Calculated properties

[MACE-MPA-0 (machine-learned potential)] Rb2RuCl4Br2 (I4/mmm, tetragonal): atomic volume = 31.3 Å^3/atom
[r²SCAN] Ti2CoNiSi2 (Pmc21, orthorhombic): atomic volume = 12.9 Å^3/atom
[r²SCAN] SrMgCl4 (Cmmm): atomic volume = 27.3 Å^3/atom
[PBEsol] Li4AlGa3Se8 (I-4m2, tetragonal): atomic volume = 22.7 Å^3/atom
[r²SCAN] LaPdAgSn2 (P4/nmm, tetragonal): atomic volume = 23.5 Å^3/atom
[PBEsol] Ca4Sn2N (I41/amd): atomic volume = 23.9 Å^3/atom
[r²SCAN] RbTe (P-62m, hexagonal): atomic volume = 48.2 Å^3/atom
[HSE06] Ir3Rh5Sn4 (Pm, monoclinic): atomic volume = 15.6 Å^3/atom
[PBEsol] Pt2AgTe3 (P-3m1, trigonal): atomic volume = 23.2 Å^3/atom
[HSE06] La2AgAs2S (C2/m): atomic volume = 25.2 Å^3/atom
[MACE-MPA-0 (machine-learned potential)] La3Ag3Ga6AlIn2 (F222, orthorhombic): atomic volume = 21.9 Å^3/atom
[PET-OMAD-S (machine-learned potential)] Zn4SSe2Te (Amm2): atomic volume = 22.9 Å^3/atom
[PBEsol+U] SmCsSe2 (R-3m, rhombohedral): atomic volume = 34.1 Å^3/atom
[PET-OMAD-S (machine-learned potential)] K4InBrCl4 (Cm, monoclinic): atomic volume = 31.4 Å^3/atom
[MACE-MPA-0 (machine-learned potential)] HfOsAs (P-62m, hexagonal): atomic volume = 16.6 Å^3/atom
[optB88-vdW] SnO2 (P-3m1, trigonal): atomic volume = 13.8 Å^3/atom [measured: SnO2 (P42/mnm): volume 11.92 Å³/atom (diffraction)]